Computed values

When CaAl2SnO6 (R32) (at 10 GPa) is calculated with PBE0@PBE, the calculated smallest direct gap is 3.615 eV. We ran DFT-PBE on HgMn3Te4 (P-3m1) (non-spin-polarized) (remark: doubtful) and found that its energy relative to the ferromagnetic start is 510.9 meV per Mn atom. We ran PET-OMat-S+D3(BJ) (machine-learned potential) on ScAlN2 (R3m) and found that its volume is 12 Å³ per atom. We ran WC on Fe7CoPdNi5 (P4mm) (remark: doubtful: it includes the strain energy of another functional's geometry) and found that its energy of formation is 0.0 eV per atom. We ran HSE06@PBE on an isolated sheet of WSe2 and found that its calculated smallest direct gap is 2.055 eV. When TaNbC2 (R-3m) (+1.2% (0001) biaxial strain) is calculated with DFT-PBE, the lattice constant a is 3.206 Å, the lattice constant c is 15.40 Å, the density is 10.82 g/cm³, the mean distance to the nearest neighbour is 2.247 Å, the shortest distance from Ta to its first shell of neighbours is 2.242 Å and the longest distance from Ta to its first shell of neighbours is 2.242 Å. We ran PET-OMAD-S (machine-learned potential) on PbCdSe2 (P3m1) and found that its volume is 33 Å³ per atom. We ran DFT (LDA) on PbZnTe2 (P-4m2) and found that its energy of formation is -0.2 eV per atom. We ran DFT-PBEsol on an isolated sheet of Pb2SSe (εxx = +4%, other strain components zero, x ∥ shortest lattice vector) and found that its energy relative to the unstrained cell is 10.93 meV/atom and its uniaxial stress, positive in tension is 1.872 N/m. When Y2BiAlO6 (Fm-3m) is calculated with PET-OMat-S (machine-learned potential), the lowest optical phonon at the zone centre (negative if imaginary) is -325.1 cm⁻¹. We ran MACE-MPA-0 (machine-learned potential) on Y2HfTiO7 (Cm) (remark: without LO-TO splitting) and found that its top optical phonon is 826 cm⁻¹. We ran EAM (force field) on γ′-WCo3 and found that its lowest optical phonon at the zone centre (negative if imaginary) is 165.1 cm⁻¹. When Ba2TiZrO6 (P4/mmm) (uniaxial strain ∥ [100]: -2%) is calculated with DFT-r2SCAN, the volume is 14 Å³ per atom. We ran DFT (LDA) on PTaO4 (Cmmm) and found that its volume is 9 Å³ per atom. When an isolated sheet of SnPt4Se10 (in-plane εxx = εyy = +2%) is calculated with DFT-PBE, the ionization potential is 5.5 eV. Measurements on GeO2 (P42/mnm) find a volume of 9.20 Å³/atom (diffraction). We ran DFT-PBE on beta-quartz GeO2 and found that its volume is 17 Å³ per atom.